1. AlGaO3 [C2/c], under biaxial strain of +1.6% in the (001) plane: PBEsol hole mass (harmonic mean over directions) 2.068 m_e, energy relative to the unstrained cell 4.642 meV/atom, mean in-plane stress, positive in tension 4.903 GPa
2. Al2TeS4 [C2/m]: rev-vdW-DF2 mean electron effective mass 0.38 m_e
3. SrAu2S2 [P-3m1]: r²SCAN50 calculated band gap 2.4 eV
4. CsAgSe [Cmcm]: r2SCAN formation energy -0.8 eV/atom
5. C2HCl5 [Pnma], under uniaxial strain of +2.4% in the [001] direction: r²SCAN+D3(BJ) calculated band gap 4.9 eV
6. 3R-MoSe2 [R3m], -1% uniaxial strain along [0001]: HLE17 (remark: doubtful) mean electron effective mass 0.75 m_e; vs experiment: MoSe2 (1H monolayer, P63/mmc): electron mass 0.8 m_e (monolayer, temperature dependence of Shubnikov-de Haas oscillation amplitude)
7. ZnGeSb [P-3m1]: r2SCAN calculated band gap 0.0 eV
8. BaMoO4 (barium molybdate(VI)) [I4_1/amd]: PBEsol formation energy -2.6 eV/atom; vs experiment: BaMoO4 (I41/a): formation enthalpy -373.8 kcal/mol, or -2.702 eV/atom (298 K)
9. NaCuC2 [P4/mmm]: SevenNet-0 (machine-learned potential) bulk modulus 48 GPa
10. MnCuCo4Sn2 [P4/mmm], under biaxial strain of -0.75% in the (001) plane: PET-OMat-S (machine-learned potential) volume 13 Å³/atom
11. C24H56BiI9N4 [P-1], under uniaxial strain of -1.5% in the [010] direction: HSE06 (remark: doubtful: the cell may not be fully relaxed) volume 14 Å³/atom; vs experiment: unstrained C24H56BiI9N4 (P-1): volume 12.49 Å³/atom (290 K, diffraction)
12. Rb2AgAuCl5F [Fmm2]: r2SCAN volume 27 Å³/atom
13. C12H12N2Te2 [P-1]: HSE06+D3 mean electron effective mass 1.24 m_e
14. GeBiSbTe4, free-standing 2D crystal: PBEsol ionization energy 5.0 eV
15. ordered Mg0.25Cd0.75Te [Amm2]: r²SCAN+D4 (remark: doubtful: it includes the strain energy of another functional's geometry) energy relative to the I-42m order 0.004 meV/atom
16. Au4In3Sn3 [P2/c]: PET-OMat-S (machine-learned potential) volume 25 Å³/atom
17. Mg2BeCd2HgTe6 [Pm]: r2SCAN lattice constant a 7.799 Å, lattice constant b 4.501 Å, lattice constant c 11.09 Å, density 5.327 g/cm³, mean distance to the nearest neighbour 2.689 Å, β of the conventional cell 90.08 °
18. PtMoO4 [Pnc2]: LDA (remark: doubtful: the average over energy may be far from the value at the Fermi level itself, and can even change the other way) density of states within about 0.4 eV of the Fermi level 0.371 states/eV per atom
19. ScV2B6 [P6_3/mmc]: RPA@r²SCAN energy relative to the P6/mmm order with 50% unlike pairs -8.614 meV/atom
20. titanium nickelide austenite: PBEsol volume 13 Å³/atom; vs experiment: TiNi (P21/m): volume 13.64 Å³/atom (diffraction)
21. LiTaSe3 [R3c]: r2SCAN mean electron effective mass 0.47 m_e
22. Y6Cu2ZnAg3 [I4mm]: r2SCAN density of states within about 0.4 eV of the Fermi level 0.692 states/eV per atom, shear modulus (Hill average) 30.26 GPa, Young's modulus (Hill average) 79.56 GPa, elastic constant C11 115.3 GPa, elastic constant C12 43.43 GPa, elastic constant C13 55.29 GPa
23. FePt3Pd12 [P4/mmm], under 10 GPa: PBEsol change in volume -4.018 %
24. Nb3Ru4Al [R-3m]: PBEsol formation energy -0.4 eV/atom
25. HgCoC4N4Se4 [I-4], +0.8% biaxial strain in the (001) plane: PBEsol (remark: doubtful: it relaxed to a cell whose proportions differ from the given one's by over 8%) volume 22 Å³/atom; vs experiment: unstrained HgCoC4N4Se4 (I-4): volume 21.00 Å³/atom (213 K, diffraction)
26. Mg4Pt2GaSn [P-6m2]: PBEsol density of states within about 0.2 eV of the Fermi level 0.184 states/eV per atom
27. MnAl2TiO6 [R3]: HSE06 (remark: not the ground state) formation energy -2.9 eV/atom
28. ordered ZnS0.625Se0.25Te0.125 [P3m1]: PBEsol formation energy -0.7 eV/atom
29. NaUO3 [Pm-3m]: WC net magnetic moment 0.2 μB/atom
30. CaFeCoC2 [I-4m2]: r2SCAN density of states within about 0.2 eV of the Fermi level 0.393 states/eV per atom, shear modulus (Hill average) 79.18 GPa, Young's modulus (Hill average) 200.4 GPa, elastic constant C11 352.2 GPa, elastic constant C12 108.4 GPa, elastic constant C13 59.45 GPa
31. TiSiSe [P4/nmm]: PET-OMAD-S (machine-learned potential) lowest optical phonon at the zone centre (negative if imaginary) 131.4 cm⁻¹
32. PdNiCuSn [Pmmm], shear strain of +1.2% between the [001] and [010] directions: MACE-MPA-0 (machine-learned potential) lowest optical phonon at the zone centre (negative if imaginary) 99.48 cm⁻¹